Calculated properties

| compound | symmetry | case | functional | remark | result | experiment |
|---|---|---|---|---|---|---|
| ZrCu$_{2}$Sn | P6$_{3}$/mmc | point defect H$_{\mathrm{i}}$[0], 32-atom simulation cell, with respect to the elemental phases | DFT (r2SCAN) | - | defect formation enthalpy ΔH$_{f}$ 0.76 eV | - |
| ordered Sn$_{0.8}$Ge$_{0.2}$Se$_{2}$ | C2/m | - | rVV10 | - | average volume per atom 26.3 Å³ per atom | - |
| orthorhombic WP(110) surface | - | 5.6-Å-thick slab | hybrid DFT (HSE06) | doubtful: it includes the strain energy of another functional's geometry | surface energy σ 2.50 J m⁻² | - |
| Hf8CN4 | R-3m | - | hybrid DFT (HSE06) | - | density of electronic states g(E) within roughly 0.4 eV on either side of the Fermi level 0.359 states/eV per atom | - |
| TaMoS$_{4}$ | R3m | point defect Sb$_{\mathrm{Ta}}$, 1 in every 4 substituted | DFT-LDA | doubtful: it includes the strain energy of another functional's geometry | substitutional energy 5.26 eV | - |
| BaTeI(010) surface | Immm | 16.2-Å-thick slab | DFT (PBEsol) | - | surface energy σ 0.14 J m⁻² | - |
| ordered GaP$_{0.4}$Sb$_{0.6}$(100) surface | Imm2 | 8.3-Å-thick slab | sX-LDA | - | calculated bandgap energy 1.20 eV | GaP0.4Sb0.6 (alloy, zinc blende, F-43m): band gap = 1.04 eV (film, 300 K, spectroscopic ellipsometry) |
| TbNiAl$_{2}$(001) surface | Cmcm | 3.4-Å-thick slab | DFT (PBEsol) | - | mean nearest-neighbour distance 2.508 Å; z$_{max}$ − z$_{min}$ of the slab's atomic positions 2.526 Å; minimum atomic pair distance r$_{min}$ 2.448 Å | - |
| LuYO$_{4}$ | - | (010)-cut slab, film thickness ~7 Å, plane indexed on the ordered lattice | rev-vdW-DF2 | - | ionization energy 4.42 eV | - |
| NaLiBe2As2 | P-3m1 | (11-20) surface, 5.7 Å film | DFT (PBEsol) | - | calculated direct band gap 1.400 eV | - |
| ordered Sr$_{0.75}$Ca$_{0.25}$S | Cmmm | - | hybrid DFT (HSE06) | - | cell parameter a 8.428 Å; b-axis length 11.92 Å; unit-cell parameter c 4.214 Å; mass density 3.383 g/cm3; mean nearest-neighbour distance 2.955 Å; mean bond length at the Sr site for 6-fold coordination 2.997 Å | - |
| Sc$_{2}$InN$_{3}$(001) surface | Cmcm | 6.8-Å-thick slab | hybrid DFT (HSE06) | - | surface energy σ 1.12 J m⁻² | - |
| AgBiSb$_{2}$Te$_{4}$ | I4/mmm | - | DFT (r2SCAN) | - | mass density 7.286 g/cm3; mean nearest-neighbour distance 3.060 Å; cell parameter a 6.293 Å; unit-cell parameter c 12.32 Å; mean bond length at the Sb site for 6-fold coordination 3.125 Å; mean bond length at the Bi site for 6-fold coordination 3.150 Å | - |
| Ba$_{2}$HgAsSb(010) surface | P2$_{1}$/m | 4.7-Å-thick slab | DFT (PBEsol) | - | calculated direct band gap 1.092 eV | - |
| BaAg$_{5}$Zn$_{2}$(010) surface | Immm | 11.4-Å-thick slab | DFT (r2SCAN) | - | surface energy σ 0.79 J m⁻² | - |
| Rb4SSe | P4/mmm | - | ωB97X | - | calculated widest DOS gap near the Fermi level E$_{F}$ 6.590 eV; calculated ε(lowest unoccupied) − ε(highest occupied) 6.590 eV | - |
| NaO | P$\bar{6}$m2 | - | DFT (PBEsol) | - | bulk elastic modulus 47 GPa | - |
| HfV$_{2}$O$_{6}$ | C2/m | - | PBEsol+DMFT | - | maximum long-time d-shell magnetic moment in the paramagnetic phase 0.991 μB; highest instantaneous on-site magnetic moment of the d electrons 1.578 μB | - |
| InAl7As8 | Pmm2 | Zn substituting for In, 1 in 4 | DFT-LDA | - | calculated widest DOS gap near the Fermi level E$_{F}$ 1.298 eV; calculated ε(lowest unoccupied) − ε(highest occupied) 0.000 eV | - |
| Ti$_{5}$CuSb$_{2}$ | I4/mcm | point defect Hf$_{\mathrm{Ti}}$ (6-fold site), x_Hf = 5% | hybrid DFT (HSE06) | - | density of electronic states g(E) within roughly 0.4 eV on either side of the Fermi level 0.696 states/eV per atom | - |
| AgAl | Pm$\bar{3}$m | - | DFT (PBEsol) | doubtful | density of electronic states g(E) within roughly 0.4 eV on either side of the Fermi level 0.453 states/eV per atom | - |
| Sc3In2Al3N8 | P2/m | neutral N vacancy (site 1 of 3), 32-atom cell | DFT (r2SCAN) | - | average displacement of first-nearest-neighbor atoms away from the defect site 0.065 Å; max. displacement of host atoms 0.114 Å | - |
| LaBi$_{3}$ | - | (100)-cut slab, approximately 9 Å in thickness, {110}-oriented in the parent tetragonal frame, magnesium in place of the outermost bismuth | DFT (r2SCAN) | - | density of electronic states g(E) within roughly 0.2 eV on either side of the Fermi level 0.642 states/eV per atom | - |
| WMoRuIr | Pmmm | point defect Ru$_{\mathrm{Mo}}$[0], 32-atom simulation cell | DFT (r2SCAN) | - | average displacement of first-nearest-neighbor atoms away from the defect site -0.029 Å; max. displacement of host atoms 0.053 Å | - |
| WTiC$_{2}$ | Pmm2 | point defect Ti$_{\mathrm{W}}$[0], 32-atom simulation cell | DFT (r2SCAN) | - | density of electronic states g(E) within roughly 0.4 eV on either side of the Fermi level 0.655 states/eV per atom | - |
| ZnAlNO | Pca21 | (100) surface, 13.7 Å film | DFT (PBEsol) | - | surface energy σ 1.63 J m⁻² | - |
| CoNi$_{2}$ | - | (0001)-cut slab, ~12 Å slab cut parallel to {111} of the cubic parent structure, with Pt occupying the outermost Ni sites | DFT (PBEsol) | - | magnetic moment 0.87 μB/atom | - |
| Zr$_{3}$Pd$_{2}$In(110) surface | P4/mmm | 6.6-Å-thick slab | r2SCAN+rVV10 | - | surface energy σ 1.62 J m⁻² | - |
| HfGeSe | P4/nmm | - | DFT (r2SCAN) | - | average volume per atom 18.8 Å³ per atom | volume = 18.61 Å³/atom (diffraction) |
| TiReMoS3Se3 | Cm | - | r2SCAN+D3(BJ) | - | mean bond length at the Mo site for 6-fold coordination 2.483 Å; mean bond length at the Re site for 6-fold coordination 2.454 Å | - |
| CaC$_{12}$ | P6/mmm | two-dimensional crystal, 1 layer thick | HSE06+D3(BJ) | doubtful | WF 3.49 eV | - |
| LaCo$_{4}$B | P6/mmm | point defect Sr$_{\mathrm{La}}$ (20-fold site), 1 in every 6 substituted | DFT (r2SCAN) | - | substitutional energy 0.80 eV | - |